Computed values

When BiNbO4 (P-1) is measured, the optical gap is 3.36 eV (at an unstated temperature, by diffuse reflectance, on a polycrystal). At the DFT (PBEsol) level, bismuth orthoniobate in Cm shows a calculated direct gap Eg,dir of 2.963 eV.
At the WC level, KCsS in P6₃/mmc shows a calculated E_gap of 1.8 eV.
At the HSE06 hybrid DFT level, YScIn₂N₄ in P2/m shows a calculated E_gap of 2.8 eV.
At the vdW-DF2 level, Sr₂AuO₂Br in R3̄m shows a heat of formation of -2.4 eV atom⁻¹.
At the HSE06 hybrid DFT level, CaC₂N₂Se₂ in C2/c shows a unit-cell parameter a of 10.39 Å, a b-axis length of 6.556 Å, a c of 7.962 Å, a mass density of 3.061 g/cm^3, a mean NN distance of 1.542 Å and a ∠(a, c) of the conventional cell of 89.52 degrees.
According to PBE0-1/3, CsYCdI₆ in P312 has a calculated E_gap of 4.8 eV.
According to DFT (PBEsol), Rb₂NaAlF₆ in P3̄m1 has a calculated E_gap of 6.2 eV.
According to r2SCAN meta-GGA, Li₂AcInSe₃S in Cm has a frequency of the lowest Γ-point optical mode (negative values denote imaginary frequencies) of 67.70 cm^-1, a direction-averaged optical dielectric constant of 5.919 and an isotropically averaged refractive index n(λ → ∞) of 2.433.